Simulation summary

tetragonal BiCuOSe in P4/nmm; LAK; isotropic shear modulus 23.9 GPa; orientation-averaged Young's modulus 64.4 GPa; isotropic transverse contraction ratio 0.350; elastic tensor component C<sub>11</sub> 135 GPa; elastic tensor component C<sub>12</sub> 55.3 GPa; elastic tensor component C<sub>13</sub> 46.9 GPa [expt.: Young's modulus 76.5 GPa (tetragonal, ZrSiCuAs type), Poisson's ratio 0.25]
cubic YPtSb in F-43m; r²SCAN; V/N 24 Å³ per atom [expt.: volume 23.05 Å³/atom (diffraction)]
TmZn in Pm-3m; RPBE; isotropic shear modulus 34.4 GPa; orientation-averaged Young's modulus 86.7 GPa; isotropic transverse contraction ratio 0.259; elastic tensor component C<sub>11</sub> 90.0 GPa; elastic tensor component C<sub>12</sub> 44.9 GPa; elastic tensor component C<sub>13</sub> 44.9 GPa [expt.: shear modulus 38.1 GPa (single crystal, 300 K, Hill average of measured single-crystal elastic constants), Young's modulus 97 GPa (single crystal, 300 K, Hill average of measured single-crystal elastic constants), Poisson's ratio 0.27 (single crystal, 300 K, Hill average of measured single-crystal elastic constants), C11 103.03 GPa (300 K), C12 55.23 GPa (300 K)]
bertrandite Be<sub>4</sub>Si<sub>2</sub>O<sub>7</sub>(OH)<sub>2</sub>; MS2; isotropic shear modulus 78.0 GPa; orientation-averaged Young's modulus 173 GPa; isotropic transverse contraction ratio 0.111; elastic tensor component C<sub>11</sub> 224 GPa; elastic tensor component C<sub>12</sub> 8.0 GPa; elastic tensor component C<sub>13</sub> 24.6 GPa
monoclinic NiSO<sub>4</sub>·H<sub>2</sub>O in C2/c; GGA-PBE; computed VBM–CBM gap 1.7 eV
cubic diamond (C); r²SCAN; isotropic shear modulus 548 GPa; orientation-averaged Young's modulus 1171 GPa; isotropic transverse contraction ratio 0.0673; elastic tensor component C<sub>11</sub> 1112 GPa; elastic tensor component C<sub>12</sub> 120 GPa; elastic tensor component C<sub>13</sub> 120 GPa [expt.: shear modulus 535 GPa (diamond, isotropic average), Young's modulus 1200 GPa (diamond, 298 K), Poisson's ratio 0.07 (diamond, CVD), C11 1076 GPa (diamond, single crystal, 293 K, ultrasonic), C12 125 GPa (cubic, single crystal)]
1T-TiSe<sub>2</sub>; GGA-PBE; cell parameter a 3.541 Å; cell length c 6.729 Å [expt.: a = 3.54, c = 6.01 Å (1T)]
cubic Li<sub>2</sub>Pt<sub>3</sub>B in P4<sub>3</sub>32; r²SCAN+D3; V/N 13 Å³ per atom [expt.: volume 12.84 Å³/atom (diffraction)]
chalcopyrite ZnSnP<sub>2</sub> in I-42d; r²SCAN; bulk modulus B<sub>0</sub> 71 GPa [expt.: bulk modulus 69.4 GPa (chalcopyrite, 298 K)]
celestite (SrSO<sub>4</sub>); vdW-DF2; V/N 14 Å³ per atom [expt.: volume 12.78 Å³/atom (diffraction)]
hexagonal Bi<sub>2</sub>Ge<sub>3</sub>O<sub>9</sub> in P6<sub>3</sub>/m; MS2; V/N 15 Å³ per atom [expt.: volume 14.86 Å³/atom (diffraction)]
orthorhombic CsYHgSe<sub>3</sub> in Cmcm, at the r2SCAN+rVV10 geometry; LC-ωPBE; computed smallest direct gap 6.89 eV [expt.: optical gap 2.54 eV (orthorhombic, single crystal, (001) face)]
orthorhombic LaTe<sub>3</sub> in Cmcm; revPBE (remark: it relaxed far from the starting structure); cell parameter a 4.467 Å; lattice constant b 32.964 Å; cell length c 4.460 Å [expt.: a = 4.404, c = 4.421 Å (single crystal, synchrotron X-ray diffraction, on the paper's own axes)]
monoclinic Ba<sub>2</sub>V<sub>4</sub>Te<sub>3</sub>O<sub>18</sub> in C2/c; PBE0; cell parameter a 19.961 Å; lattice constant b 5.777 Å; cell length c 14.859 Å; unit cell parameter beta 99.21 degrees
spinel Co<sub>3</sub>O<sub>4</sub>; PBE+D3 (remark: D3 may have made this false); heat of formation -1.0 eV per atom [expt.: formation enthalpy -892 kJ/mol (298 K, thermochemical tables)]
half-Heusler TiCoSn; BLYP; m<sub>spin</sub>(Ti) 0.24 μ_B; m<sub>spin</sub>(Co) 0.36 μ_B
wurtzite ZnO; r²SCAN+D3 (remark: of the electrons alone, at long wavelengths); n 2.09; double refraction 0.0143 [expt.: refractive index 2 (wurtzite, 300 K), size of the birefringence 0.016 (zincite, at 589 nm, uniaxial positive)]
klockmannite CuSe in P63/mmc; vdW-DF2; cell parameter a 4.166 Å; cell length c 18.312 Å [expt.: a = 3.94, c = 17.25 Å (covellite type (B18))]
niningerite (MgS); HSEsol; high-frequency dielectric constant ε<sub>∞</sub> 5.01 [expt.: electronic permittivity 5.11 (rock-salt)]
Cu<sub>2</sub>MnAl Heusler alloy in Fm-3m; revTPSS; heat of formation -0.1 eV per atom
monteponite (CdO); PET-MAD, harmonic, on a structure that the potential relaxed and DFT didn't; zone-center TO phonon frequency 273 cm⁻¹ [expt.: zone-centre TO phonon 270 cm⁻¹ (cubic)]
CsMnBr3 in P63/mmc; optB88-vdW; m<sub>spin</sub>(Mn) 4.35 μ_B [expt.: ordered moment 3.5 μB (CsNiCl3 type, for Mn, 4.5 K)]
L21 Pd<sub>2</sub>TiIn; rVV10; cell parameter a 6.494 Å [expt.: a = 6.365 Å]
monoclinic Ca<sub>4</sub>GdO(BO<sub>3</sub>)<sub>3</sub> in Cm; r²SCAN+rVV10; cell parameter a 8.050 Å; lattice constant b 15.942 Å; cell length c 3.539 Å; unit cell parameter beta 101.26 degrees [expt.: a = 8.105, b = 16.032, c = 3.56 Å (295 K, powder XRD, on the paper's own axes)]